First-principles data

Task: estimate the r2SCAN0 result for B2 cesium iodide (remark: without LO-TO splitting).
Answer: highest zone-center phonon 56 cm⁻¹
When CsI (Pm-3m) is measured, the highest zone-centre phonon is 63.71 cm⁻¹ (measured phonon dispersion).

Task: estimate the r2SCANh result for hexagonal close-packed zirconium.
Answer: volume 24 Å³ per atom
Experiment gives it a volume of 23.28 Å³/atom (diffraction).